2H-GaS, 2D slab, 1 monolayer by PBE+D3(BJ) → IP 6.3 eV [experiment: GaS (P63/mmc): ionisation energy 6.5 eV (ultraviolet photoemission in ultrahigh vacuum)]
(110)-oriented alpha-Sn surface in Fd-3m, no. 227, H-capped slab of thickness 9.4 Å by DFT-r2SCAN → IP 4.7 eV
(110)-oriented zinc-blende GaP surface, slab thickness = 17.3 Å by MS2 → IP 5.6 eV [experiment: ionisation energy 5.95 eV ((110) face)]
HfZrSn2S8 in Pm, sheet, 1 layer by MS2 → IP 6.9 eV
lithium scandium bismuth sulfide Li2ScBiS4 in C2/m, no. 12, (010) facet, slab thickness = 5.7 Å by DFT-PBE → IP 5.0 eV
In3Se2S in Cm, no. 8, 2D slab, 1 monolayer by HSE06@PBE → IP 6.5 eV
Bi3SbS2Te4 in Cm, sheet, 1 layer by rev-vdW-DF2 (remark: doubtful) → IP 5.5 eV
rutile (TiO2), (101) facet, slab thickness = 7.4 Å by AM05 → IP 6.3 eV [experiment: TiO2 (P42/mnm): ionisation energy 8 eV ((110) face)]